Simulation summary

Crystal, Space group, Case, Functional, Remark, Result, expt.
trigonal Ti3VS6Se2, P3m1, -, HSEsol, -, maximum local spin moment 1.185 μB, -
InGa4P4Sb, Imm2, +2% biaxial strain in the (001) plane, HSE, -, calculated bandgap 0.92 eV, -
monoclinic nickel phosphorus trisulfide (NiPS3), C2/m, uniaxially strained by +1% along [100], DFT-LDA, doubtful: the gap is so narrow that the bands may be inverted, effective mass of electrons 1.19 m_e, -
orthorhombic Mo5Sn, Cmmm, -, GGA-PBEsol, -, ΔEf 0.14 eV per atom, -
tetragonal LaMn2Si2C, P4/mmm, "AFM, alternating (001) planes", GGA-PBEsol, -, net spin moment 0.00 Bohr magnetons per atom, -
monoclinic HfCr2TiN2, Pm, -, SCAN, doubtful, average DOS within approximately ±0.2 eV of the Fermi level 0.350 states/eV per atom; spin polarisation near the Fermi level -19.65 %; maximum local spin moment 1.699 μB, -
monoclinic SBN50 (BaSrNb4O12), P2/m, -, HSE, -, calculated bandgap 4.09 eV, "Ba0.5Sr0.5Nb2O6 (alloy, P4bm): band gap 3.4 eV (indirect, with tail to 2.6 eV, photoelectrolysis quantum efficiency)"
orthorhombic Fe7Co, Pmmm, -, GGA-PBEsol, -, net spin moment 2.20 Bohr magnetons per atom, -
monoclinic Co3PdNi4, C2/m, (100) in-plane biaxial strain of -2%, SevenNet-0 (machine-learned potential), -, volume per atom 11.3 Å³ per atom, -
trigonal Cd2Al2Te4Se, P-3m1, -, HSE06+D3(BJ), -, calculated minimum vertical band gap 1.064 eV, -
La2AgPtGa4Al8, I4/mmm, -, PET-OMat-S (machine-learned potential), -, VRH shear modulus G 33.37 GPa; isotropic Young's modulus in the Voigt–Reuss–Hill (VRH) scheme 88.05 GPa; elastic tensor component C11 118.3 GPa; elastic tensor component C12 50.40 GPa; elastic tensor component C13 72.23 GPa; elastic tensor component C33 105.6 GPa, -
monoclinic HfWS4, C2/m, constrained to the HfTiS4 lattice, LAK, -, average DOS within approximately ±0.2 eV of the Fermi level 0.597 states/eV per atom, -
orthorhombic BaBiCuSe3, Cmcm, -, r²SCAN, -, volume per atom 26.9 Å³ per atom, -
trigonal Ga4AlBN6, P3m1, -, r²SCAN, -, effective mass of electrons 0.24 m_e, -
monoclinic C12H30I4N2, C2/m, -, GGA-PBEsol, -, static dielectric constant 7.6, -
MnNi2Al4, R-3m, -, HISS, -, average DOS within approximately ±0.2 eV of the Fermi level 0.200 states/eV per atom; spin polarisation near the Fermi level 37.02 %; maximum local spin moment 3.877 μB, -
tetragonal IrPt4Ni3, I4/mmm, -, r²SCAN, -, elastic tensor component C13 196.6 GPa; elastic tensor component C33 349.8 GPa; elastic tensor component C44 136.7 GPa; maximum local spin moment 0.929 μB; νH 0.312; longitudinal wave speed cL in a polycrystal 4.756 km s⁻¹, -
Li2GeI4, I4/mmm, -, SCAN, doubtful: it includes the strain energy of another functional's geometry, ΔEf -0.85 eV per atom, -
cubic Mn4FeRu3Ni4Ga4, P-43m, +1.5% axial strain along [111] at fixed cross-section, CHGNet 0.3.0 (machine-learned potential), -, E_strained − E_unstrained 1.478 meV/atom; axial stress under uniaxial loading (tensile positive) 2.960 GPa, -
triclinic C4H20Cl6Ir2O6, P-1, uniaxially strained by +1.5% along [100], rVV10, doubtful, effective mass of electrons 3.58 m_e, -
tetragonal CdSn3O4, I4mm, 6 GPa, r2SCAN+rVV10, -, calculated minimum vertical band gap 1.223 eV, -
tetragonal Ag6InSb, I4/mmm, -, GGA-PBEsol, without LO-TO splitting, highest-frequency Γ mode without LO–TO splitting 143 1/cm, -
cubic Cu7Ag, Fm-3m, constrained to the Pd7Ag lattice, BEEF-vdW, doubtful, θD from elastic constants 234.7 K, -
rhombohedral CoAg4Al3, R3m, "AFM, alternating (0001) planes", N12, -, average DOS within approximately ±0.4 eV of the Fermi level 0.431 states/eV per atom; maximum local spin moment 0.539 μB, -
tetragonal CaIn2Sb, P4/mmm, -, PET-MAD-S 1.6 (machine-learned potential), -, compression modulus 39 GPa, -
Cs2CaZn2S4, C2/m, +1% uniaxial strain along [010], r²SCAN, -, effective mass of electrons 0.32 m_e, -
rhombohedral Ni6SiGe, R-3m, uniaxially strained by +1% along [0001], MACE-MPA-0 (machine-learned potential), -, volume per atom 11.2 Å³ per atom, -
cubic VPd3, Pm-3m, (001) in-plane biaxial strain of +1%, GGA-PBEsol, -, volume per atom 14.3 Å³ per atom, unstrained VPd3 (I4/mmm): volume 14.34 Å³/atom (diffraction)
rhombohedral Co2CuSi2, R3m, -, r²SCAN, doubtful: it includes the strain energy of another functional's geometry, ΔEf -0.14 eV per atom, -
trigonal CoNiIr, P3m1, -, SevenNet-0 (machine-learned potential), -, ΔEf 0.09 eV per atom, -
beta-acetonitrile (C2H3N), Cmc21, 3 GPa, rVV10, -, volume per atom 8.2 Å³ per atom, "C2H3N (Cmc21) at ambient pressure: volume 10.74 Å³/atom (206 K, diffraction)"
MoNi4, I4/m, -, SevenNet-0 (machine-learned potential), -, volume per atom 11.7 Å³ per atom, volume 11.66 Å³/atom (diffraction)